- gaseous ZrF4(py), name: tetrafluoro(pyridine)zirconium: ωB97X-D3(BJ) E_ZPE 2.725 eV
- a-SiCN:H with 39 at.% H (modeled as Si36N22C28H54), reaction Si-CH3 + H2 → Si-H + CH4 of one molecule with one Si-CH3 bond, attack at the Si of one SiN2C2 unit, 1.87 Å bond picked for low saddle-point energy, leaving C attached to 3 H and 1 Si at 109°, 110° and 114° to this bond: r2SCAN+rVV10 (remark: the glass is a bond-switching model; other bonds change too) ΔE_ZPE at the TS (vs. free gas + empty glass) 0.11 eV
- Hf(NMe2)4 adsorbed on hydroxylated monoclinic HfO2(-111), with 2.3 terminal OH and 2.3 bridging OH per nm², coverage 0.76 per nm², reacted: split into HfC6H18N3 (on Hf and O) and C2H7N (with H from the surface, unbound), 1 Hf-N bond opened: RPBE-D3//r2SCAN+rVV10 (remark: not checked against measurements; other products may be lower) reactive chemisorption energy, gas-phase reference (negative = exothermic) -3.41 eV
- wurtzite AlN co-doped with Mg (25% of cation sites) and Ti (25% of cation sites), fully relaxed, one Al24Mg12Ti12N48 SQS, uniform switching through the layered hexagonal (P6_3/mmc) structure: PBEsol (remark: not checked against measurements) relative energy of the reversed state (initial state = 0, dopants not redistributed) 8.6 meV per formula unit, half of the polarisation reversal 2P_s along the c-axis 113.2 μC cm⁻²
- Ca3Ti2O7 (space group Cmc2_1): DD-PBE0 on r2SCAN+rVV10 geometries calculated E_gap 4.2 eV [lab value: band gap 3.94 eV (single crystal, 300 K, optical absorption)]
- cubic boron nitride, substitutional La on the B site (La_B), charge state q = 0: HSE06 (partly with r2SCAN force constants) + T-matrix and Boltzmann transport (remark: the same calculation in r2SCAN missed its lab check; from a small supercell, whose images affect the defect strongly) κ_lat(300 K) at a defect concentration of 1×10¹⁷ cm⁻³ 897 W/m-K, lattice thermal conductivity at room temperature for a defect concentration of 1 × 10¹⁸ cm⁻³ 852 W/m-K, lattice heat conductivity for 1 × 10¹⁹ defects per cubic centimeter at room temperature 660 W/m-K, lattice thermal conductivity at room temperature for a defect concentration of 1 × 10²⁰ cm⁻³ 265 W/m-K, lattice thermal conductivity at room temperature for a defect concentration of 1 × 10²¹ cm⁻³ 60.4 W/m-K
- shorted MIM capacitor with a wurtzite AlN(0001) dielectric and Au(111) electrodes, 8-cation-plane slab, fcc Au epitaxially strained to the slab, atomically abrupt contacts, no domain walls: r2SCAN+rVV10 (remark: not checked against measurements) minimum in-plane principal strain applied to the electrode to match the film (positive for tension) 6.6 %, principal strain ε_max of the electrode constrained to the film lattice (negative if compressive) 6.6 %
- amorphous Si3N4 with surface densities of 4.3 NH2 and 4.3 NH per nm², MoCl5 adsorbed on a full inhibitor layer of methanesulfonic acid (bound by MeSO3H + NH2* → CH3SO3* + NH3; 3.4 per nm²), less one molecule per cell,, cell footprint 1.16 nm², gas pressure set to 10 Pa: transition-state theory on rev-vdW-DF2//r2SCAN+rVV10 (remark: not checked against measurements; one patch of a glass that a learned potential made; the slab has a lower form; with estimated vibrations) log10(θ) at adsorption-desorption equilibrium for the intact molecule, 400 °C, reactions ignored -8.0
- CoSi2 (cobalt disilicide) (space group Fm-3m), substitutional Ge on the Co site (Ge_Co): PBEsol (remark: not checked against measurements) defect formation energy relative to the lowest-energy Ge site at the Co-rich limit where a native defect becomes spontaneous 1.08 eV, defect formation energy relative to the lowest-energy Ge site at the Si-rich limit where a native defect becomes spontaneous 0.00 eV, ΔEf relative to the most stable Ge site (midpoint chemical potentials) 0.44 eV
- gaseous GeHMe2, name: hydridodimethylgermanium: ωB97X-D3(BJ) distance from central Ge to ligand H 1.550 angstrom, distance from central Ge to ligand C 1.963 angstrom, angle subtended at Ge by two C atoms 110 degrees, angle between the Ge–C and Ge–H bonds 110 degrees
- MoO2Cl adsorbed on Si-terminated tetragonal MoSi2(112): rev-vdW-DF2 (remark: this method missed its lab check on binding energies; the surface itself rearranges) ΔG_ads (harmonic approximation, 200 °C, 10 Pa) -3.31 eV, ΔG_ads (harmonic approximation, 300 °C, 10 Pa) -3.01 eV, ΔG_ads (harmonic approximation, 400 °C, 10 Pa) -2.71 eV
- interstitial O2 molecule in amorphous In-Ga-Zn oxide (In:Ga:Zn = 3:1:1), charge -1, as a superoxide ion, with O bonded to In at 2.31 Å, In at 2.60 Å, and O bonded to In at 2.28 Å: r2SCAN (remark: a learned potential made the glass) length of the O-O bond 1.323 angstrom, highest local vibrational mode frequency of the defect (harmonic, frozen host) 1180 cm⁻¹, mean Bader atomic charge QB of the specified O atoms -0.40 e
- amorphous indium gallium zinc oxide with an atomic ratio of In:Ga:Zn = 4:1:1, In atom (bonded to 5 O; 3.62 Å from the defect) at an O vacancy holding two H (charge 0; as two H on metals; the missing O was bonded to 3 In and 1 Zn; nearest metals In at 2.1 Å, In at 2.1 Å, In at 2.1 Å, In at 3.3 Å and In at 3.8 Å): r2SCAN (remark: such values missed their lab check, which had only other elements; a learned potential made the glass; includes a lasting rearrangement of the glass) ¹¹⁵In nuclear quadrupole coupling constant (C_Q) 180 MHz, quadrupole asymmetry parameter η 0.71
- Si(NH2)2(OH)-NH2 dissolved in water, bond at the dash intact, prior to any attack: ωB97M-V/SMD//B3LYP-D4 Si-N Wiberg bond order (bond to the leaving group) 0.83, IAO-derived charge of the silicon center 1.79 e, IAO charge on the leaving N -1.06 e, HOMO energy -9.306 eV, LUMO eigenvalue (state may have diffuse character) 0.772 eV
- gaseous Ge(dmamp)2, name: bis(1-dimethylamino-2-methyl-2-propoxo)germanium: ωB97M-V//ωB97X-D3(BJ) (remark: not checked against measurements; the ion is at best metastable) adiabatic electron affinity (anion optimises to a rearranged structure) -0.60 eV, vertical detachment energy (VDE) of the structurally rearranged anion 0.68 eV
- gaseous TeHI, name: hydridoiodotellurium: ωB97M-V//ωB97X-D3(BJ) (remark: not checked against measurements) IE_v 8.53 eV, adiabatic ionization energy (AIE) 8.53 eV, adiabatic electron affinity Eea 1.97 eV